Relaxed structures from a DFT study of interstitial Si in GeO2 (P3121)

They can include metastable forms and reference structures, such as a clean host or a free molecule. Learned potentials proposed many of the starting structures, and made any amorphous part.

A periodic cell (Ge24O48Si, charge +2), relaxed in r2SCAN with forces of up to 0.39 eV/Å left:
73
Lattice="-4.9875 -8.6387 0 -9.9751 0 0 0 0 -11.3487" pbc="T T T"
Ge -8.846 -6.356 -11.313
Ge -6.328 -1.605 -11.329
O -11.92 -8.626 -10.935
O -9.475 -4.738 -10.939
O -1.852 -0.301 -10.863
O -4.442 -4.598 -10.776
Ge -7.164 -4.192 -9.857
O -11.401 -2.914 -9.921
O -8.844 -7.288 -9.809
O -6.495 -2.509 -9.821
O -13.507 -6.72 -9.694
Ge -10.299 -4.185 -9.458
Ge -12.703 -8.261 -9.383
Ge -2.801 -0.007 -9.39
Si -4.256 -5.316 -9.301
O -3.759 -1.409 -8.934
O -8.84 -0.882 -8.854
O -11.144 -5.535 -8.784
O -5.773 -5.665 -8.742
O -8.903 -3.644 -8.471
O -3.684 -4.255 -8.234
O -11.528 -8.201 -8.068
O -6.709 -8.299 -8.029
Ge -3.414 -2.604 -7.681
Ge -8.501 -2.099 -7.615
Ge -10.894 -6.68 -7.468
Ge -5.979 -6.847 -7.393
O -1.725 -2.684 -7.165
O -6.892 -2.607 -7.108
O -9.212 -6.908 -7.038
O -4.294 -7.094 -6.945
O -4.286 -2.111 -6.216
O -11.778 -6.058 -6.075
O -9.34 -1.7 -6.123
O -6.778 -6.046 -6.048
Ge -5.965 -2.088 -5.702
Ge -11.017 -2.013 -5.683
Ge -13.414 -6.401 -5.553
Ge -8.464 -6.288 -5.562
O -1.766 -0.472 -5.206
O -9.125 -4.719 -5.145
O -6.561 -0.52 -5.142
O -4.105 -4.862 -4.987
O -11.256 -3.07 -4.29
O -6.207 -3.112 -4.26
O -13.674 -7.494 -4.208
O -8.757 -7.403 -4.226
Ge -5.313 -4.525 -3.776
Ge -10.238 -4.421 -3.804
Ge -7.682 -0.241 -3.8
Ge -2.808 -0.179 -3.822
O -11.257 -5.815 -3.438
O -8.779 -1.538 -3.356
O -3.892 -1.512 -3.372
O -6.458 -5.744 -3.269
O -6.849 -8.472 -2.354
O -11.791 -8.424 -2.33
O -9.334 -4.081 -2.319
O -4.361 -4.088 -2.17
Ge -11.232 -6.797 -1.971
Ge -6.36 -6.857 -1.883
Ge -8.712 -2.496 -1.876
Ge -3.807 -2.328 -1.823
O -4.658 -6.865 -1.395
O -9.645 -7.128 -1.307
O -2.179 -2.689 -1.291
O -7.064 -2.622 -1.249
Ge -3.845 -5.413 -0.869
O -12.12 -5.766 -0.809
O -7.185 -6.1 -0.525
O -9.569 -1.735 -0.526
O -4.641 -1.528 -0.515
Ge -1.261 -1.882 -0.008

A periodic cell (Ge54O108Si, charge +2), relaxed in r2SCAN with forces of up to 0.14 eV/Å left:
163
Lattice="7.4813 -4.3193 -11.3487 0 8.6387 -11.3487 7.4813 4.3193 11.3487" pbc="T T T"
O 8.122 5.757 -18.278
O 7.915 2.707 -17.531
Ge 6.256 2.394 -17.027
O 5.656 3.993 -16.561
O 3.645 5.736 -15.678
O 6.055 1.416 -15.56
O 8.698 5.659 -15.485
Ge 4.645 4.379 -15.159
Ge 9.665 4.25 -15.056
Ge 7.058 0.076 -15.024
O 6.171 7.292 -14.75
O 8.598 2.929 -14.599
O 11.118 7.263 -14.644
O 5.64 4.755 -13.754
O 10.713 4.6 -13.682
O 8.036 0.377 -13.567
Ge 6.286 6.324 -13.272
Ge 11.297 6.201 -13.234
Ge 8.675 1.973 -13.113
O 5.425 1.829 -12.767
O 2.981 6.165 -12.796
O 7.923 6.013 -12.718
O 10.335 1.643 -12.64
O 5.455 7.201 -11.972
O 7.83 2.77 -11.784
O 10.466 6.873 -11.833
Ge 3.782 7.008 -11.477
Ge 11.297 2.377 -11.356
Ge 6.116 2.676 -11.377
Ge 13.778 6.779 -11.389
Ge 8.796 6.637 -11.32
O 5.477 4.297 -11.035
O 3.071 8.571 -11.003
O 10.707 3.953 -10.853
O 13.127 8.336 -10.865
O 8.154 -0.41 -10.798
O 8.266 8.25 -10.847
O 8.566 5.529 -9.954
O 3.612 6.101 -9.965
O 9.034 -2.479 -9.917
O 11.213 1.335 -9.927
O 5.748 1.852 -9.869
O 13.6 5.782 -9.943
Ge 4.57 4.679 -9.566
Ge 9.649 4.226 -9.466
Ge 7.253 8.706 -9.481
Ge 12.111 8.574 -9.439
Ge 2.302 8.839 -9.443
Si 8.131 -1.115 -9.312
O 8.749 2.748 -9.077
O 3.373 3.487 -9.015
O 11.069 7.231 -8.994
O 6.175 7.41 -8.994
O 6.738 -1.834 -8.946
Ge 5.321 0.412 -8.882
O 1.09 7.676 -8.94
O 3.247 0.803 -8.338
O 8.55 -0.035 -8.204
O 5.627 4.821 -8.159
O 3.384 9.081 -8.093
O 8.272 9.099 -8.092
O 10.61 4.616 -8.037
O 13.086 8.801 -7.961
Ge 8.992 1.643 -7.734
Ge 3.599 2.434 -7.644
Ge 11.273 6.181 -7.577
Ge 6.333 6.341 -7.603
Ge 1.286 6.474 -7.626
Ge 6.431 -2.715 -7.417
O 5.264 1.862 -7.229
O 2.961 6.186 -7.169
O 10.614 1.543 -7.088
O 7.99 6.048 -7.108
O 12.938 5.932 -7.046
O 7.98 2.261 -6.43
O 5.568 -1.669 -6.291
O 10.586 -1.716 -6.153
O 10.489 6.928 -6.182
O 5.495 7.027 -6.209
O 13.013 2.617 -6.142
O 2.935 2.93 -6.123
Ge 6.339 2.321 -5.847
Ge 3.895 -1.859 -5.72
Ge 11.336 2.34 -5.676
Ge 8.812 6.723 -5.697
Ge 3.819 6.772 -5.744
Ge 8.949 -2.032 -5.593
Ge 1.284 2.559 -5.6
O 8.247 -0.452 -5.271
O 3.264 -0.277 -5.263
O 5.863 3.939 -5.349
O 10.652 3.902 -5.247
O 3.144 8.286 -5.163
O 8.202 8.299 -5.207
O 0.623 4.083 -5.061
O 6.129 1.237 -4.478
O 3.694 5.615 -4.416
O 11.135 1.31 -4.254
O 1.194 1.406 -4.277
O 8.606 5.632 -4.324
O 6.202 10.041 -4.251
Ge 4.796 4.324 -3.982
Ge 2.233 0.045 -3.857
Ge 7.221 -0.029 -3.896
Ge 12.159 -0.042 -3.778
Ge 9.672 4.322 -3.838
Ge 7.203 8.668 -3.799
O 3.817 2.925 -3.544
O 8.649 2.967 -3.366
O 6.11 7.364 -3.358
O 13.55 3.001 -3.252
O 11.035 7.4 -3.334
O 8.188 0.365 -2.469
O 5.713 4.689 -2.518
O 13.167 0.331 -2.368
O 3.251 0.409 -2.448
O 10.671 4.725 -2.438
O 8.219 9.056 -2.405
Ge 3.989 1.963 -2.087
Ge 8.85 1.913 -1.966
Ge 6.286 6.266 -1.989
Ge 11.238 6.32 -1.952
Ge 13.735 1.913 -1.875
Ge 8.782 10.657 -1.941
O 5.609 1.72 -1.477
O 7.968 6.092 -1.506
O 0.48 1.633 -1.414
O 10.511 1.677 -1.414
O 5.501 10.342 -1.416
O 3.108 2.835 -0.795
O 5.462 6.911 -0.571
O 8.086 2.63 -0.536
O 10.429 6.967 -0.517
O 7.964 11.358 -0.539
Ge 1.453 2.61 -0.368
O 12.969 2.597 -0.443
Ge 6.405 2.425 -0.062
Ge 8.729 6.824 -0.1
Ge 11.286 2.342 0.02
O 5.76 3.992 0.407
O 8.111 8.378 0.428
O 10.767 3.956 0.559
O 8.507 5.721 1.276
O 6.211 1.39 1.351
O 11.134 1.342 1.469
Ge 9.581 4.447 1.78
Ge 4.851 4.377 1.872
Ge 7.15 8.759 1.865
O 3.812 3.061 2.416
O 8.623 3.142 2.423
O 6.133 7.429 2.395
O 5.906 4.745 3.233
O 8.204 9.215 3.2
Ge 4.013 1.999 3.81
Ge 8.872 2.023 3.773
Ge 6.375 6.352 3.772
O 10.573 1.854 4.18
O 5.676 1.747 4.28
O 8.072 6.233 4.256
O 8.114 2.703 5.216
Ge 6.443 2.456 5.71
O 5.713 3.989 6.165
O 8.63 3.076 7.996

A periodic cell (Ge54O108Si, charge +2), relaxed in r2SCAN:
163
Lattice="7.4813 -4.3193 -11.3487 0 8.6387 -11.3487 7.4813 4.3193 11.3487" pbc="T T T"
O 8.11 5.818 -18.277
O 8.056 2.712 -17.489
Ge 6.395 2.445 -16.988
O 5.739 4 -16.485
O 3.646 5.658 -15.652
O 6.271 1.435 -15.518
O 8.725 5.593 -15.524
Ge 7.149 -0.009 -15.107
Ge 9.751 4.239 -15.094
Ge 4.678 4.339 -15.105
O 8.719 2.855 -14.667
O 6.119 7.208 -14.716
O 11.113 7.22 -14.643
O 5.616 4.71 -13.657
O 10.683 4.592 -13.639
O 8.176 0.33 -13.523
Ge 11.291 6.195 -13.204
Ge 6.25 6.296 -13.2
Ge 8.795 2.065 -13.115
O 7.838 -2.441 -12.787
O 5.45 1.737 -12.676
O 7.905 6.007 -12.678
O 2.975 6.166 -12.703
Ge 8.713 -1.017 -12.292
O 5.438 7.164 -11.89
O 7.883 2.815 -11.839
O 10.458 6.904 -11.827
Ge 13.766 6.801 -11.353
Ge 3.767 6.987 -11.357
Ge 11.358 2.4 -11.289
Ge 6.2 2.613 -11.327
Ge 8.79 6.677 -11.307
O 5.579 4.202 -10.918
O 13.096 8.369 -10.887
O 3.101 8.561 -10.889
O 8.155 -0.286 -10.799
O 10.731 3.975 -10.843
O 8.254 8.287 -10.838
O 11.239 1.358 -9.873
O 6.074 1.6 -9.887
O 8.633 5.6 -9.91
O 13.627 5.802 -9.903
O 3.631 5.976 -9.906
Ge 5.275 -0.006 -9.734
O 8.958 -2.462 -9.638
Ge 4.63 4.598 -9.471
Ge 9.724 4.306 -9.422
Ge 7.259 8.703 -9.443
Ge 12.131 8.683 -9.443
Ge 2.277 8.936 -9.373
Si 8.318 -1.013 -9.332
O 8.784 2.87 -9.004
O 3.557 3.287 -8.97
O 6.224 7.373 -8.96
O 11.142 7.341 -8.911
O 1.148 7.658 -8.914
O 6.767 -1.295 -8.782
O 3.364 0.59 -8.383
O 8.893 0.045 -8.27
O 5.716 4.785 -8.092
O 0.787 4.904 -8.113
O 13.206 9.044 -8.079
O 8.302 9.068 -8.063
O 10.749 4.696 -8.039
O 3.407 9.061 -8.027
Ge 9.089 1.713 -7.71
Ge 3.837 2.162 -7.65
Ge 6.427 6.309 -7.569
Ge 1.393 6.476 -7.611
Ge 11.371 6.258 -7.528
Ge 6.464 -2.475 -7.43
O 5.487 1.731 -7.213
O 10.744 1.694 -7.119
O 8.091 6.037 -7.076
O 3.059 6.157 -7.137
O 13.041 6.019 -7.002
O 8.119 2.226 -6.327
O 5.561 -1.618 -6.199
O 3.091 2.699 -6.156
O 5.608 6.989 -6.162
O 10.629 -1.716 -6.11
O 13.125 2.647 -6.071
O 10.565 6.949 -6.119
Ge 6.439 2.272 -5.824
Ge 3.891 -1.898 -5.669
Ge 11.425 2.383 -5.65
Ge 3.931 6.727 -5.715
Ge 8.979 -2.032 -5.592
Ge 1.431 2.458 -5.635
Ge 8.885 6.716 -5.649
O 5.967 3.888 -5.283
O 8.244 -0.484 -5.222
O 3.251 -0.331 -5.19
O 10.739 3.931 -5.179
O 3.295 8.264 -5.137
O 8.26 8.281 -5.148
O 0.843 4.009 -5.012
O 6.147 1.222 -4.432
O 3.783 5.57 -4.392
O 11.16 1.294 -4.279
O 1.186 1.359 -4.285
O 8.668 5.629 -4.274
O 6.21 9.974 -4.204
Ge 7.156 -0.107 -3.883
Ge 4.87 4.26 -3.948
Ge 12.142 -0.084 -3.797
Ge 2.202 -0.004 -3.805
Ge 9.702 4.291 -3.796
Ge 7.24 8.623 -3.747
O 3.821 2.905 -3.523
O 8.647 2.944 -3.372
O 13.504 3.073 -3.272
O 6.168 7.297 -3.318
O 11.116 7.314 -3.304
O 8.614 11.655 -3.308
O 5.737 4.638 -2.45
O 8.074 0.309 -2.434
O 13.123 0.333 -2.373
O 3.161 0.415 -2.378
O 10.703 4.67 -2.387
O 8.233 9.023 -2.339
Ge 8.731 1.866 -1.981
Ge 3.868 1.982 -2.025
Ge 13.614 1.936 -1.91
Ge 6.333 6.213 -1.937
Ge 11.266 6.264 -1.894
Ge 8.783 10.631 -1.872
O 10.383 1.545 -1.438
O 8.005 6.046 -1.419
O 5.489 10.341 -1.372
O 5.443 1.679 -1.341
O 2.908 5.939 -1.219
O 2.93 2.966 -0.864
O 7.978 2.601 -0.563
O 12.769 2.659 -0.535
O 5.505 6.919 -0.545
O 10.463 6.936 -0.467
O 7.946 11.376 -0.509
Ge 11.09 2.327 -0.045
Ge 6.325 2.408 -0.002
Ge 8.762 6.816 -0.027
O 10.399 3.909 0.374
O 5.753 4.006 0.46
O 8.149 8.39 0.459
O 6.208 1.393 1.433
O 8.525 5.784 1.401
O 11.095 1.41 1.464
Ge 9.527 4.424 1.838
Ge 4.866 4.39 1.939
Ge 7.203 8.792 1.902
O 3.887 3.029 2.45
O 6.167 7.476 2.444
O 8.572 3.133 2.507
O 5.927 4.782 3.286
Ge 4.05 1.971 3.849
Ge 8.888 1.99 3.821
Ge 6.43 6.382 3.803
O 10.597 1.821 4.211
O 8.13 6.211 4.244
O 5.713 1.715 4.326
O 8.153 2.635 5.292
Ge 6.476 2.396 5.766
O 5.753 3.94 6.201

A periodic cell (Ge24O48Si), relaxed in r2SCAN with forces of up to 0.33 eV/Å left:
73
Lattice="-4.9875 -8.6387 0 -9.9751 0 0 0 0 -11.3487" pbc="T T T"
O -9.101 -4.385 -10.96
O -1.727 -0.134 -11.034
Ge -5.083 -6.996 -10.809
O -6.439 -0.467 -10.696
O -5.897 -3.299 -10.37
O -8.678 -7.015 -10.096
Si -12.07 -5.601 -10.108
O -3.607 -5.005 -10.12
O -11.015 -2.523 -9.881
O -14.02 -8.134 -9.843
Ge -7.768 -8.433 -9.612
Ge -10.301 -4.152 -9.626
Ge -7.649 -0.429 -9.405
Ge -5.02 -4.306 -9.275
O -8.297 -2.06 -9.152
O -3.777 -1.158 -9.093
O -11.838 -6.768 -9.019
O -6.318 -5.349 -8.716
O -6.797 -8.138 -8.163
O -9.486 -4.164 -8.021
O -4.288 -3.647 -7.843
O -6.87 -0.295 -7.761
Ge -3.603 -2.059 -7.567
Ge -6.236 -6.612 -7.49
Ge -8.563 -2.723 -7.548
Ge -11.36 -7.281 -7.372
O -9.628 -7.068 -7.151
O -1.969 -2.459 -7.085
O -4.574 -6.823 -6.955
O -6.987 -2.968 -6.782
O -9.379 -1.683 -6.351
O -12.013 -6.158 -6.183
O -4.533 -1.353 -6.249
O -7.186 -6.027 -6.144
Ge -8.873 -6.282 -5.754
Ge -11.017 -1.826 -5.73
Ge -6.162 -1.817 -5.721
Ge -3.7 -6.14 -5.584
O -1.685 -0.233 -5.31
O -9.472 -4.717 -5.226
O -6.76 -0.215 -5.208
O -4.076 -4.487 -5.142
O -8.982 -7.363 -4.357
O -11.21 -2.814 -4.271
O -13.821 -7.193 -4.168
O -6.125 -2.724 -4.194
Ge -7.774 -8.575 -3.951
Ge -12.719 -8.51 -3.762
Ge -5.134 -4.1 -3.767
Ge -10.282 -4.214 -3.738
O -6.107 -5.546 -3.509
O -3.629 -1.398 -3.454
O -8.701 -1.284 -3.397
O -11.419 -5.408 -3.096
O -6.823 -8.139 -2.544
O -9.11 -3.87 -2.461
O -11.722 -8.14 -2.355
O -4.176 -3.858 -2.301
Ge -6.04 -6.62 -2.118
Ge -8.477 -2.298 -1.964
Ge -3.409 -2.305 -1.964
Ge -11.133 -6.583 -1.796
O -9.418 -6.75 -1.483
O -6.796 -2.494 -1.507
O -1.764 -2.576 -1.386
O -4.58 -7.093 -1.265
O -6.941 -5.723 -0.857
O -9.278 -1.483 -0.62
O -4.236 -1.514 -0.62
O -11.87 -6.115 -0.274
Ge -8.531 -5.953 -0.177
Ge -5.87 -1.935 -0.114
Ge -10.927 -1.699 -0.069

A periodic cell (Ge24O48Si, charge +3, atomic moments summing to 0.9 μB), relaxed in r2SCAN with forces of up to 0.23 eV/Å left:
73
Lattice="-4.9875 -8.6387 0 -9.9751 0 0 0 0 -11.3487" pbc="T T T"
Ge -5.403 -7.279 -10.828
O -9.026 -4.743 -10.788
O -6.508 -0.498 -10.781
O -1.624 -0.373 -10.787
O -3.728 -4.801 -10.499
Si -12.541 -5.904 -10.416
O -6.165 -3.24 -10.148
O -11.23 -3.061 -10.067
O -8.829 -7.424 -10.021
O -13.314 -7.289 -9.958
Ge -10.109 -4.279 -9.494
Ge -5.045 -4.332 -9.4
Ge -7.541 -0.198 -9.416
Ge -2.861 -0.114 -9.436
O -5.925 -5.908 -9.169
O -11.381 -5.636 -9.129
O -3.806 -1.504 -8.993
O -8.785 -1.345 -8.984
O -6.788 -8.303 -8.098
O -11.61 -8.327 -8.003
O -9.286 -3.943 -7.999
O -4.362 -3.962 -7.842
Ge -6.127 -6.773 -7.542
Ge -11.186 -6.709 -7.513
Ge -8.646 -2.358 -7.509
Ge -3.658 -2.387 -7.439
O -9.477 -6.698 -7.206
O -6.947 -2.49 -7.097
O -4.488 -6.984 -6.966
O -1.969 -2.622 -7.048
O -7.011 -5.826 -6.367
O -12.034 -5.891 -6.236
O -9.46 -1.603 -6.161
O -4.489 -1.527 -6.155
Ge -8.658 -6.069 -5.755
Ge -1.154 -1.863 -5.669
Ge -6.171 -1.77 -5.67
Ge -3.702 -6.151 -5.608
O -1.822 -0.269 -5.326
O -4.287 -4.553 -5.192
O -9.274 -4.526 -5.198
O -6.801 -0.191 -5.19
O -8.84 -7.191 -4.405
O -6.355 -2.842 -4.277
O -11.308 -2.86 -4.228
O -13.816 -7.138 -4.137
Ge -7.829 -8.55 -3.931
Ge -5.265 -4.125 -3.782
Ge -12.753 -8.505 -3.741
Ge -10.24 -4.179 -3.749
O -6.299 -5.489 -3.295
O -8.784 -1.217 -3.273
O -3.839 -1.237 -3.343
O -11.299 -5.502 -3.245
O -6.748 -8.227 -2.562
O -9.193 -3.86 -2.362
O -4.224 -3.86 -2.386
O -11.765 -8.147 -2.318
Ge -5.998 -6.724 -2.115
Ge -3.501 -2.308 -1.984
Ge -11.044 -6.609 -1.911
Ge -8.491 -2.307 -1.922
O -9.336 -6.882 -1.528
O -6.806 -2.578 -1.492
O -1.811 -2.528 -1.524
O -4.581 -7.103 -1.099
O -6.84 -6.308 -0.463
O -9.292 -1.657 -0.456
O -4.24 -1.722 -0.479
O -11.642 -5.949 -0.369
Ge -10.974 -1.968 -0.085
Ge -5.923 -2.027 -0.077
Ge -8.592 -6.338 -0.048

A periodic cell (Ge54O108Si, charge +3, atomic moments summing to 0.8 μB), relaxed in r2SCAN:
163
Lattice="7.4813 -4.3193 -11.3487 0 8.6387 -11.3487 7.4813 4.3193 11.3487" pbc="T T T"
O 8.1 5.946 -18.359
O 8.079 2.716 -17.491
Ge 6.417 2.434 -17.003
O 5.757 3.987 -16.496
O 8.685 5.577 -15.594
O 3.672 5.651 -15.624
O 6.291 1.407 -15.545
Ge 7.185 -0.025 -15.134
Ge 9.724 4.244 -15.125
Ge 4.703 4.319 -15.11
O 8.679 2.878 -14.662
O 6.119 7.221 -14.686
O 11.109 7.235 -14.649
O 10.65 4.604 -13.667
O 5.63 4.69 -13.654
O 8.225 0.316 -13.559
Ge 11.283 6.192 -13.222
Ge 6.244 6.282 -13.183
Ge 8.803 2.059 -13.129
O 5.459 1.693 -12.737
O 7.907 6.004 -12.681
O 2.99 6.156 -12.699
Ge 8.767 -1.01 -12.306
O 5.437 7.142 -11.863
O 7.875 2.715 -11.804
O 10.462 6.904 -11.837
Ge 6.173 2.551 -11.373
Ge 13.77 6.755 -11.38
Ge 11.364 2.408 -11.303
Ge 8.797 6.67 -11.312
Ge 3.755 6.992 -11.346
O 10.709 3.97 -10.853
O 5.601 4.137 -10.904
O 13.109 8.323 -10.892
O 3.068 8.562 -10.888
O 8.152 -0.262 -10.838
O 8.273 8.283 -10.836
O 11.231 1.353 -9.897
O 5.926 1.491 -9.946
O 8.634 5.597 -9.91
O 13.621 5.75 -9.936
O 3.627 5.955 -9.912
O 8.853 -2.453 -9.659
Ge 5.126 -0.042 -9.645
Ge 4.647 4.598 -9.48
Si 8.25 -0.982 -9.369
Ge 9.714 4.294 -9.422
Ge 12.156 8.614 -9.441
Ge 7.268 8.692 -9.449
Ge 2.223 8.96 -9.386
O 8.762 2.865 -8.994
O 3.595 3.266 -8.954
O 6.231 7.367 -8.959
O 11.151 7.293 -8.91
O 1.125 7.658 -8.918
O 6.634 -1.242 -8.847
O 3.597 0.572 -8.456
O 8.789 0.055 -8.268
O 5.721 4.781 -8.095
O 0.797 4.906 -8.114
O 13.223 9.04 -8.09
O 8.313 9.052 -8.066
O 10.756 4.656 -8.042
O 3.352 9.092 -8.043
Ge 9.091 1.713 -7.703
Ge 3.972 2.203 -7.617
Ge 6.439 6.303 -7.567
Ge 1.41 6.479 -7.619
Ge 11.384 6.213 -7.523
Ge 6.424 -2.455 -7.447
O 5.605 1.748 -7.19
O 3.078 6.158 -7.153
O 10.754 1.656 -7.135
O 8.102 6.018 -7.08
O 13.067 6.014 -7.025
O 8.192 2.262 -6.282
O 5.552 -1.597 -6.2
O 3.134 2.625 -6.151
O 5.62 6.98 -6.159
O 10.621 -1.687 -6.126
O 13.14 2.64 -6.087
O 10.586 6.919 -6.12
Ge 6.521 2.288 -5.76
Ge 11.44 2.364 -5.67
Ge 3.938 6.727 -5.721
Ge 8.903 6.698 -5.657
Ge 8.969 -1.995 -5.616
Ge 3.895 -1.905 -5.638
Ge 1.459 2.419 -5.645
O 5.975 3.896 -5.275
O 8.249 -0.455 -5.188
O 3.257 -0.333 -5.185
O 10.759 3.911 -5.183
O 8.29 8.27 -5.161
O 0.859 3.978 -5.058
O 3.292 8.26 -5.148
O 6.187 1.245 -4.376
O 3.782 5.566 -4.399
O 11.185 1.296 -4.284
O 1.216 1.355 -4.269
O 8.687 5.615 -4.277
O 6.235 9.962 -4.227
Ge 4.879 4.273 -3.937
Ge 7.177 -0.105 -3.83
Ge 12.158 -0.086 -3.8
Ge 2.239 0.002 -3.774
Ge 9.705 4.263 -3.812
Ge 7.263 8.611 -3.765
O 3.835 2.914 -3.506
O 8.631 2.931 -3.376
O 13.535 3.074 -3.255
O 6.196 7.284 -3.328
O 11.131 7.29 -3.336
O 8.653 11.648 -3.308
O 8.108 0.304 -2.383
O 13.139 0.331 -2.368
O 3.215 0.422 -2.361
O 5.742 4.646 -2.436
O 10.67 4.638 -2.37
O 8.25 9.003 -2.348
Ge 8.742 1.879 -1.97
Ge 3.921 1.995 -2.008
Ge 13.7 1.914 -1.925
Ge 6.341 6.222 -1.931
Ge 11.27 6.236 -1.936
Ge 8.803 10.61 -1.882
O 10.428 1.606 -1.482
O 0.442 1.866 -1.466
O 8.01 6.026 -1.399
O 5.485 10.323 -1.408
O 5.51 1.713 -1.337
O 2.929 5.961 -1.253
O 2.981 2.968 -0.835
O 8.056 2.627 -0.52
O 12.883 2.596 -0.493
O 5.515 6.942 -0.546
O 10.502 6.91 -0.488
O 7.949 11.346 -0.524
Ge 11.206 2.228 -0.068
Ge 6.38 2.437 0.017
Ge 8.801 6.821 -0.048
O 10.805 3.911 0.546
O 5.805 4.03 0.481
O 8.207 8.379 0.477
O 6.244 1.408 1.439
O 8.636 5.744 1.377
O 11.124 1.353 1.454
Ge 9.625 4.413 1.849
Ge 4.863 4.396 1.932
Ge 7.225 8.776 1.901
O 3.865 3.038 2.42
O 6.226 7.425 2.424
O 8.698 3.104 2.478
O 5.918 4.758 3.293
Ge 4.029 1.987 3.83
Ge 8.911 1.957 3.832
Ge 6.456 6.351 3.803
O 10.618 1.808 4.232
O 8.162 6.151 4.238
O 5.691 1.716 4.308
O 8.142 2.655 5.252
Ge 6.47 2.388 5.744
O 5.773 3.936 6.203

A periodic cell (Ge54O108Si, charge +3, atomic moments summing to 0.8 μB), relaxed in r2SCAN:
163
Lattice="7.4813 -4.3193 -11.3487 0 8.6387 -11.3487 7.4813 4.3193 11.3487" pbc="T T T"
O 8.018 2.633 -17.553
Ge 6.348 2.388 -17.056
O 5.717 3.973 -16.621
O 3.75 5.707 -15.651
O 6.187 1.367 -15.622
O 8.719 5.656 -15.617
Ge 4.755 4.341 -15.179
Ge 7.261 0.067 -15.142
Ge 9.755 4.308 -15.147
O 8.704 2.983 -14.663
O 6.244 7.283 -14.688
O 11.148 7.266 -14.689
O 5.817 4.647 -13.799
O 8.269 0.354 -13.728
O 10.779 4.649 -13.745
Ge 8.946 1.919 -13.277
Ge 6.494 6.196 -13.317
Ge 11.371 6.232 -13.27
O 5.619 1.687 -12.8
O 3.131 6.001 -12.83
O 8.166 5.973 -12.815
O 7.867 -2.833 -12.412
O 5.687 6.831 -11.878
O 8.153 2.541 -11.826
O 10.607 6.914 -11.83
Ge 6.464 2.32 -11.39
Ge 4.021 6.564 -11.417
Ge 8.92 6.639 -11.361
O 10.772 3.911 -10.856
O 3.438 8.143 -10.866
O 8.295 8.205 -10.859
Ge 7.054 -3.014 -10.798
O 5.869 3.846 -10.782
O 13.339 8.221 -10.779
O 8.765 -0.505 -10.495
O 6.304 1.073 -10.126
O 11.226 1.241 -10.07
O 3.735 5.52 -10.026
O 8.691 5.561 -9.979
O 13.694 5.576 -9.974
Ge 9.707 4.22 -9.48
Ge 7.246 8.554 -9.483
Ge 7.451 -0.004 -9.406
Ge 4.772 4.217 -9.448
Ge 2.482 8.416 -9.441
Ge 12.135 8.501 -9.401
O 6.539 -1.565 -9.152
O 3.721 2.888 -8.983
O 8.684 2.862 -8.994
O 11.17 7.127 -8.995
O 6.193 7.231 -9.004
O 1.226 7.303 -8.976
O 13.238 8.949 -8.1
O 8.221 8.971 -8.066
O 5.712 4.638 -8.016
O 10.691 4.554 -8.043
O 3.427 8.917 -8.045
O 8.185 0.359 -7.872
Ge 1.371 6.206 -7.56
Ge 6.37 6.206 -7.572
Ge 6.383 -2.46 -7.55
Ge 3.885 1.888 -7.534
Ge 8.858 1.959 -7.482
Ge 11.329 6.106 -7.532
O 8.046 -2.686 -7.053
O 5.573 1.708 -7.073
O 10.54 1.692 -7.061
O 3.061 6.046 -7.116
O 8.043 5.982 -7.075
O 13.023 5.956 -7.092
O 5.503 -1.576 -6.332
O 10.5 -1.632 -6.292
O 10.53 6.908 -6.19
O 5.558 6.965 -6.198
O 3.057 2.599 -6.145
O 13.036 2.622 -6.139
O 8.036 2.697 -6.121
Ge 3.861 -1.882 -5.713
Ge 8.862 -1.933 -5.668
Ge 6.356 2.419 -5.654
Ge 11.352 2.41 -5.667
Ge 3.891 6.722 -5.702
Ge 8.852 6.708 -5.684
Ge 1.386 2.389 -5.643
O 8.25 -0.359 -5.21
O 3.265 -0.313 -5.176
O 0.745 3.971 -5.208
O 5.71 3.976 -5.17
O 10.747 3.986 -5.188
O 3.25 8.299 -5.232
O 8.267 8.299 -5.212
O 6.171 9.973 -4.37
O 6.184 1.334 -4.27
O 11.153 1.336 -4.274
O 3.679 5.684 -4.29
O 8.682 5.681 -4.258
O 1.213 1.394 -4.181
Ge 12.163 -0.041 -3.867
Ge 7.245 0.013 -3.802
Ge 4.737 4.382 -3.756
Ge 9.74 4.364 -3.78
Ge 7.24 8.674 -3.826
Ge 2.291 0.058 -3.748
O 8.709 3.016 -3.306
O 13.671 3.059 -3.275
O 6.211 7.346 -3.307
O 11.197 7.335 -3.322
O 8.716 11.69 -3.28
O 3.688 3.073 -3.201
O 13.232 0.306 -2.496
O 8.298 0.35 -2.425
O 5.785 4.728 -2.379
O 10.778 4.704 -2.391
O 8.221 9.06 -2.405
O 3.259 0.44 -2.317
Ge 13.916 1.848 -2.068
Ge 8.94 1.914 -1.961
Ge 3.996 1.969 -1.873
Ge 6.46 6.285 -1.918
Ge 11.423 6.277 -1.927
Ge 8.933 10.588 -1.923
O 5.684 1.712 -1.459
O 10.634 1.684 -1.479
O 3.148 6.006 -1.474
O 5.59 10.372 -1.466
O 8.132 6.035 -1.434
O 8.2 2.539 -0.479
O 10.633 6.947 -0.493
O 5.64 6.95 -0.489
O 8.105 11.267 -0.49
O 13.09 2.27 -0.425
O 3.311 2.652 -0.379
Ge 3.952 6.71 -0.073
Ge 6.521 2.313 -0.023
Ge 11.315 2.291 0.011
Ge 8.958 6.694 -0.019
Ge 6.45 10.898 -0.04
O 5.939 3.9 0.506
O 10.865 3.889 0.538
O 8.292 8.244 0.493
Si 2.456 2.716 0.944
O 6.202 1.241 1.339
O 11.158 1.201 1.388
O 1.684 1.337 1.41
O 8.755 5.61 1.364
Ge 4.901 4.375 1.814
Ge 9.776 4.287 1.893
Ge 7.255 8.55 1.882
O 3.634 2.978 2.203
O 8.722 2.942 2.322
O 6.222 7.211 2.375
O 10.759 4.624 3.321
O 5.689 4.652 3.34
O 8.227 8.963 3.295
Ge 8.872 1.899 3.742
Ge 3.893 1.889 3.781
Ge 6.38 6.223 3.834
O 5.589 1.842 4.134
O 10.544 1.678 4.254
O 8.043 5.956 4.331
O 8.071 2.646 5.131
Ge 6.403 2.422 5.614
O 5.704 3.965 6.082
